Simulation summary

CaMgAsBr in Pmm2, at 2 GPa
functional: LDA
calculated energy gap: 0.00 eV

gallium aluminum nitride (GaAl2N3) in Cm, no. 8, under uniaxial strain of -3.6% in the [100] direction, other dimensions fixed
functional: LDA
calculated smallest direct gap: 3.409 eV
measured: GaAl2N3 (alloy, P63mc): band gap 4.87 eV (film, optical transmittance and reflectance)